Simulation summary

With SevenNet-0 (machine-learned potential), we obtain for palladium monotelluride (PdTe) in P42/mmc, No. 131 (remark: doubtful: it relaxed to a cell whose proportions differ from the given one's by over 8%) a mean atomic volume of 26.3 A^3/atom. As measured, PdTe (P63/mmc) has a volume of 21.17 Å³/atom (diffraction).

With HSE, we obtain for Ca3WO6 in P21/c (+2.4% biaxial strain in the (100) plane, other dimensions held) (remark: without LO-TO splitting) a highest optical phonon frequency at Γ of 801 cm⁻¹. Experimentally, unstrained Ca3WO6 (P21/c) has a highest zone-centre phonon of 811 cm⁻¹ (powder, Raman).